crystal & symmetry & system & measured & functional & remark & cell volume per atom [Å³/atom] \\
\hline
NiIn2 & Fm-3m & - & - & r²SCAN+rVV10 & - & 19.2 \\
KTl₂InBr₄ & #10 & - & - & DFT-PBEsol & - & 35.0 \\
Hf₂C & #227 & - & - & DFT-PBEsol & - & 16.1 \\
TaPd₂Ni & #123 & - & - & EAM (force field) & doubtful: it relaxed to a cell whose proportions differ from the given one's by over 8% & 14.7 \\
BaPb₂S₃ & #71 & - & - & PET-OMat-S (machine-learned potential) & - & 29.3 \\
MgHg₂Zn₂Te₅ & #160 & - & - & PET-OMat-S (machine-learned potential) & - & 33.4 \\
GaB4N4P & R3m & - & - & DFT-r2SCAN & - & 8.1 \\
PtAu & #166 & - & - & BEEF-vdW & - & 17.1 \\
GaAl₂N₃ & #44 & at 20 GPa & - & PET-OMat-S (machine-learned potential) & - & 10.1 \\
Y₃Au₃Ag₃Al₂Ga & #44 & +3.6% uniaxial strain along [001] & - & DFT-r2SCAN & - & 19.7 \\
ZnSnBi2 & I-42d & -0.75% uniaxial strain along [001] & - & HISS & - & 34.0 \\
monoclinic wolframite scandium niobate & - & +2% biaxial strain in the (001) plane & - & r²SCAN-L & - & 12.0 \\
HfZrCN & #109 & - & - & HISS & - & 12.1 \\
Ag₂InSnSb₂ & #160 & -2.25% uniaxial strain along [0001] & - & DFT-r2SCAN & - & 25.6 \\
scheelite hafnium germanate & - & - & volume = 10.34 Å³/atom (diffraction) & PET-OMat-S (machine-learned potential) & - & 10.5 \\
LuWO₄ & #13 & +2.4% biaxial strain in the (010) plane & - & DFT-HSE06 & - & 12.1 \\